PBEsol run on CdZnSe2 (cadmium zinc selenide) in P-4m2 finished: calculated VBM–CBM gap = 0.70 eV; vs expt.: CdZnSe2 (alloy, F-43m): band gap = 2.1 eV (experimental value quoted from Adachi's 2009 compilation)
GW (G₀W₀@PBE) run on AlAs (aluminum arsenide) in F-43m, at the lattice parameters of AlP finished: calculated VBM–CBM gap = 1.90 eV; vs expt.: unstrained AlAs (F-43m): band gap = 2.15 eV (300 K)
r2SCAN run on W-Ru compound WRu2 in I4/mmm finished: calculated VBM–CBM gap = 0.00 eV
HSE06@PBE run on O8 Si3 Sn1 in Immm finished: calculated VBM–CBM gap = 5.58 eV
GW (G₀W₀@PBE) run on B1 Ga1 P2 in P3m1 finished: calculated VBM–CBM gap = 1.03 eV
HSE06@PBE run on chalcopyrite silver gallium telluride finished: calculated VBM–CBM gap = 1.10 eV; vs expt.: band gap = 1.32 eV (chalcopyrite, 298 K, direct)
HSE06@PBE run on rock salt strontium selenide finished: calculated VBM–CBM gap = 3.07 eV; vs expt.: band gap = 3.81 eV (single crystal, optical spectra)
r2SCAN run on K2PtBr4 in P4/mmm finished: calculated VBM–CBM gap = 1.74 eV
HSE06@PBE run on Cl3 F1 Na4 in Pm-3m finished: calculated VBM–CBM gap = 6.88 eV
GW (G₀W₀@PBE) run on Al2 As1 P1 in P3m1, +3.6% equibiaxial strain in (0001), other strain components zero finished: calculated VBM–CBM gap = 2.24 eV
r2SCAN run on L12 Ni3Ge in Pm-3m, at 4 GPa finished: calculated VBM–CBM gap = 0.00 eV
HSE06 run on wurtzite indium(III) arsenide finished: calculated VBM–CBM gap = 0.50 eV; vs expt.: InAs (wurtzite, P63mc): band gap = 0.44 eV (nanostructure, 300 K, polarized photocurrent spectroscopy)
LDA run on zinc blende indium(III) phosphide in F-43m, -1% axial strain in the [111] direction finished: calculated VBM–CBM gap = 0.42 eV; vs expt.: unstrained InP (F-43m): band gap = 1.35 eV (300 K)
HSE06 run on half-Heusler ScNiSb, +2.4% axial strain in the [001] direction finished: calculated VBM–CBM gap = 0.33 eV; vs expt.: unstrained ScNiSb (F-43m): band gap = 0.38 eV (Arrhenius fit of resistivity)
LDA run on BN in F-43m, -0.5% biaxial strain in the (001) plane finished: calculated VBM–CBM gap = 4.29 eV; vs expt.: unstrained BN (zincblende, F-43m): band gap = 6.4 eV (300 K)
r2SCAN run on Zr-Sn compound Zr3Sn in Pm-3n, at the lattice parameters of Nb3Sn finished: calculated VBM–CBM gap = 0.00 eV; vs expt.: unstrained Zr3Sn (A15, Pm-3n): band gap = 0 eV (a metal, no gap)
HSE06@PBE run on B1 barium telluride, (110) plane strained biaxially by +2% finished: calculated VBM–CBM gap = 2.14 eV
LDA run on zinc blende beryllium sulphide in F-43m, external pressure of 12 GPa finished: calculated VBM–CBM gap = 2.66 eV; vs expt.: BeS (F-43m) at ambient pressure: band gap = 5.5 eV
HSE06@PBE run on rock salt strontium telluride finished: calculated VBM–CBM gap = 2.39 eV; vs expt.: smallest direct gap = 3.6 eV (optical spectroscopy)
PBEsol run on CdZn2S3 in P3m1 finished: calculated VBM–CBM gap = 1.41 eV
PBE0@PBE run on alpha-germanium monotelluride, (0001) plane strained biaxially by -1% finished: calculated VBM–CBM gap = 1.19 eV; vs expt.: unstrained GeTe (R3m): optical gap = 0.8 eV (crystalline, approximate absorption edge, probably Burstein-shifted above the true gap)
rSCAN run on wurtzite boron arsenide finished: calculated VBM–CBM gap = 1.34 eV; vs expt.: BAs (cubic (zinc blende), F-43m): band gap = 1.82 eV (single crystal, 300 K, UV-visible absorption)
mBJ run on Ruddlesden-Popper Ba2ZrO4 in I4/mmm finished: calculated VBM–CBM gap = 4.00 eV
PBEsol run on purple plague (AuAl2), (110) plane strained biaxially by +0.8% finished: calculated VBM–CBM gap = 0.00 eV; vs expt.: unstrained AuAl2 (Fm-3m): band gap = 0 eV (a metal, no gap)
r2SCAN run on rock salt zirconium monocarbide, +3% axial strain in the [110] direction finished: calculated VBM–CBM gap = 0.00 eV
GFN1-xTB (tight binding) run on PtS (platinum monosulfide) in P4_2/mmc, (001) plane strained biaxially by -1.5% (remark: doubtful: it relaxed to a cell whose proportions differ from the given one's by over 8%) finished: calculated VBM–CBM gap = 0.00 eV; vs expt.: unstrained PtS (P42/mmc): optical gap = 0.8 eV (298 K)
PBEsol run on Cr3Ge in Pm-3n, on the lattice of Cr3Si finished: calculated VBM–CBM gap = 0.00 eV; vs expt.: unstrained Cr3Ge (A15, Pm-3n): band gap = 0 eV (a metal, no gap)
PBEsol run on PdAuSnSb (palladium gold tin antimonide) in P3m1 finished: calculated VBM–CBM gap = 0.00 eV
HSE06@PBE run on Al1 As1 In1 P1 in P3m1, (0001) plane strained biaxially by +1.5% finished: calculated VBM–CBM gap = 1.85 eV
HSE06@PBE run on zinc blende ZnS, uniaxial ε_[111] = +1.5%, ε_⊥ = 0 finished: calculated VBM–CBM gap = 3.31 eV; vs expt.: unstrained ZnS (zincblende, F-43m): band gap = 3.66 eV (300 K)
PBE run on tetragonal calcium acetylide finished: calculated VBM–CBM gap = 1.38 eV
mBJ run on B1 In1 N2 in P-4m2, (110) plane strained biaxially by +0.5% finished: calculated VBM–CBM gap = 1.59 eV